{"formula": "ZnSb2O6", "sg": "P42/mnm", "case": "on the r2SCAN structure", "xc": "B3LYP", "theoretical energy gap [eV]": 3.00, "experimental value": "optical gap 3.38 eV (the weak onset of a forbidden direct transition, at an unstated temperature, from a Tauc plot, on a single crystal)"}
{"formula": "orthorhombic lanthanum ferrite", "sg": "No. 62", "xc": "HSEsol", "theoretical energy gap [eV]": 3.54}